First-principles data

epsilon-InSe (P-6m2), -1% biaxial strain in the (0001) plane by B3PW91 => calculated band gap 1.6 eV; vs experiment: unstrained InSe (P-6m2): band gap 1.31 eV (4 K, near-band-edge photoluminescence peak)
GeS (No. 225), at the lattice parameters of GeSe by rev-vdW-DF2 => Poisson's ratio (Hill average) 0.136, longitudinal speed of sound in a polycrystal 4.813 km/s, transverse speed of sound in a polycrystal 3.123 km/s, elastic Debye temperature 358.0 K
PdCo3Si4 (No. 146), uniaxial strain ε = +0.5% along [0001] by SevenNet-l3i5 (machine-learned potential) => energy relative to the unstrained cell 0.132 meV/atom, uniaxial stress, positive in tension 0.717 GPa
NbSrSbS6 (No. 149), uniaxial strain ε = -3% along [0001] by LDA => energy relative to the unstrained cell 2.278 meV/atom, uniaxial stress, positive in tension -0.897 GPa
TiPbSr2O6 (No. 123) by PBE => elastic constant C33 251.4 GPa, elastic constant C44 65.49 GPa, Poisson's ratio (Hill average) 0.261, longitudinal speed of sound in a polycrystal 6.121 km/s, transverse speed of sound in a polycrystal 3.481 km/s, elastic Debye temperature 478.2 K
NbTi2Zr2N5 (No. 12), ε_biax = -1% in the (001) plane by r2SCAN => lattice constant a 10.26 Å, lattice constant b 3.097 Å, lattice constant c 7.739 Å, density 6.855 g/cm³, mean distance to the nearest neighbour 2.150 Å, shortest distance from Ti to its first shell of neighbours 2.105 Å
Cr3Mo4TiN8 (No. 156) by LDA (VWN) => density of states within about 0.4 eV of the Fermi level 0.566 states/eV per atom
C (No. 227), ε_biax = -1.5% in the (001) plane by LCBOP (force field) => volume 6 Å³/atom; vs experiment: unstrained C (Fd-3m): volume 5.67 Å³/atom (293 K, diffraction)
BiSbSe2Te, nanosheet, uniaxial strain εxx = +4%, x ∥ shortest lattice vector by WC => calculated smallest direct gap 0.971 eV
CrFeO4, nanosheet, uniaxial ΔL/L0 = +3% along the in-plane direction orthogonal to a shortest lattice vector by PBE => work function 7.0 eV
Al4GaYN6 (No. 156) by PBE => formation energy -1.1 eV/atom
LiOH (No. 129), uniaxial strain ε = -0.8% along [110] by PBE+D3(BJ) => static dielectric constant 7
TiZrMg2O6 (No. 225) by PBEsol => volume 12 Å³/atom
AlAg (No. 59) by MACE-MPA-0 (machine-learned potential) => lowest optical phonon at the zone centre (negative if imaginary) 81.89 cm⁻¹
BiIn2Ag9 (No. 10) by MACE-MPA-0 (machine-learned potential) (remark: doubtful) => formation energy 0.0 eV/atom
Na6O2ClI (No. 123) by MACE-MPA-0 (machine-learned potential) (remark: without LO-TO splitting) => highest zone-center phonon frequency 327 cm-1
KAsO2 (R-3m) by PBEsol => density 4.307 g/cm³, mean distance to the nearest neighbour 2.327 Å, lattice constant a 3.275 Å, lattice constant c 18.18 Å, mean distance from the As site to its 6 nearest neighbours 2.214 Å
ZnCd3MgTe5 (No. 8), ε_biax = -1% in the (001) plane by r2SCAN => mean electron effective mass 0.12 m_e
MgCs4As2Cl12 (No. 166), (10-10) plane strained biaxially by +1%, remaining dimensions unchanged by PBEsol => mean distance to the nearest neighbour 2.652 Å, shortest distance from As to its first shell of neighbours 2.322 Å, longest distance from As to its first shell of neighbours 2.322 Å
MgCdNiF6 (P-31c) by r2SCAN => largest spin moment on one atom 1.760 μB
hexagonal Na3Sb (P63/mmc), -0.8% biaxial strain in the (0001) plane by PBEsol => energy relative to the unstrained cell 0.697 meV/atom, mean in-plane stress, positive in tension -0.457 GPa
marcasite FeS2 (Pnnm) by r2SCAN => shear modulus (Hill average) 136.3 GPa, Young's modulus (Hill average) 316.2 GPa, Poisson's ratio (Hill average) 0.160, longitudinal speed of sound in a polycrystal 8.268 km/s, transverse speed of sound in a polycrystal 5.259 km/s; vs experiment: FeS2 (Pa-3): Poisson's ratio 0.16 (295 K, Voigt-Reuss-Hill average of measured elastic constants); FeS2 (pyrite, Pa-3): shear modulus 132.5 GPa, Young's modulus 286.8 GPa (298 K, average value), longitudinal speed of sound 8.1 km/s (isotropic polycrystalline average), transverse speed of sound 5.166 km/s
Cu3AgCo (No. 107) by PBEsol => net magnetic moment 0.3 μB/atom
GaScO3 (No. 155) by WC (remark: doubtful) => hole mass (harmonic mean over directions) 1.390 m_e